VTaO4 (I41md) / r²SCAN+U / lowest zone-center optical phonon frequency 110 cm^-1
MgK2Te2 (Cmc21) / r²SCAN+rVV10 / lowest zone-center optical phonon frequency 48 cm^-1 / ω_max(Γ) with LO–TO splitting 257 cm^-1 / mean infrared-active phonon frequency 131 cm^-1
SnTi2Cu3Na6O12 (C2/m) / r²SCAN+U / lowest zone-center optical phonon frequency 124 cm^-1
MgGaAsTe (Pca21) / r²SCAN+rVV10 / lowest zone-center optical phonon frequency 46 cm^-1 / ω_max(Γ) with LO–TO splitting 317 cm^-1 / largest principal static dielectric constant 10.7
MoHg2O4 (P2/c) / r²SCAN+rVV10 / lowest zone-center optical phonon frequency 21 cm^-1 / ω_max(Γ) with LO–TO splitting 927 cm^-1
Ru2SrO6 (P-31m) / DFT (r2SCAN) / lowest zone-center optical phonon frequency 127 cm^-1
V3Al2FeO12 (C2/m) / r²SCAN+U / lowest zone-center optical phonon frequency 113 cm^-1
InSi2P (P21) / r²SCAN+rVV10 / lowest zone-center optical phonon frequency 70 cm^-1 / ω_max(Γ) with LO–TO splitting 490 cm^-1 / dielectric factor 1/ε∞ − 1/ε0 in the Fröhlich coupling 0.0095
Y3SbTe6 (C2/m) / r²SCAN+rVV10 / lowest zone-center optical phonon frequency 46 cm^-1 / ω_max(Γ) with LO–TO splitting 196 cm^-1 / mean infrared-active phonon frequency 65 cm^-1
LuN (Fm-3m) / DFT (r2SCAN) / lowest zone-center optical phonon frequency 214 cm^-1 / highest Γ-point phonon frequency without LO–TO splitting 214 cm^-1 [experiment: LuN (Fm-3m): highest zone-centre phonon = 273 cm⁻¹ (film, far-infrared FTIR)]
Ta2TiCoO8 (Cmmm) / r²SCAN+U / lowest zone-center optical phonon frequency 34 cm^-1
Mo8ZrO26 (P-1) / r²SCAN+rVV10 / lowest zone-center optical phonon frequency 41 cm^-1 / ω_max(Γ) with LO–TO splitting 1019 cm^-1 / static dielectric constant perpendicular to the layers 111.98
anorpiment (As2S3) (P-1) / r²SCAN+D4 / lowest zone-center optical phonon frequency 12 cm^-1 / ω_max(Γ) with LO–TO splitting 392 cm^-1 / static dielectric constant perpendicular to the layers 5.47
NbTlO2F2 (Pc) / r²SCAN+rVV10 / lowest zone-center optical phonon frequency 23 cm^-1 / ω_max(Γ) with LO–TO splitting 929 cm^-1
FeSbO4 (I41md) / r²SCAN+U / lowest zone-center optical phonon frequency 125 cm^-1
VFeO4 (C2/m) / r²SCAN+U / lowest zone-center optical phonon frequency -30 cm^-1
columbite Nb2NiO6 / r²SCAN+U / lowest zone-center optical phonon frequency 77 cm^-1
PaSr2P3 (C2/m) / r²SCAN+rVV10 / lowest zone-center optical phonon frequency 42 cm^-1 / ω_max(Γ) with LO–TO splitting 321 cm^-1 / mean infrared-active phonon frequency 59 cm^-1